DFT results

crystal  symmetry  case  theory  result  measured
LaGeSn  I-4m2  -  DFT (PBEsol)  calculated bandgap 0.0 eV  -
HfTi₂NbN₄  Pmm2, orthorhombic  -  MACE-MPA-0 (machine-learned potential)  B_0 257 GPa  -
InS  P6₃/mmc, hexagonal  B4-type starting model  HSE06 hybrid DFT  calculated bandgap 0.0 eV  InS (orthorhombic, Pnnm): band gap 1.9 eV
Co₄GaGe₃  R3, rhombohedral  +2% biaxial strain parallel to (11-20), zero out-of-plane strain  CHGNet 0.3.0 (machine-learned potential)  energy relative to the unstrained structure 9.995 meV per atom; ⟨σ_∥⟩ (tension positive) 6.074 GPa  -
Rb₂PtI₆  Fm-3m, cubic  -3% biaxial strain parallel to (001)  PET-MAD-S 1.6+D3(BJ) (machine-learned potential)  cell volume per atom 37 Å3/atom  unstrained Rb2PtI6 (Fm-3m): volume 39.20 Å³/atom (diffraction)
SrPbPI  R3m, rhombohedral  -  r2SCANh  calculated bandgap 2.2 eV  -
Cr3O4  Fd-3m  at 8 GPa  DFT (PBEsol)  cell volume per atom 10 Å3/atom  -
Ti₂TaCo₆Al₃  Pmm2, orthorhombic  +1% biaxial strain parallel to (001)  optB86b-vdW  density of electronic states g(E) within roughly 0.4 eV on either side of the Fermi level 0.757 states/eV per atom; electron spin polarization in an energy window around E_F 0.05 %; highest spin moment of any atom 0.223 μB  -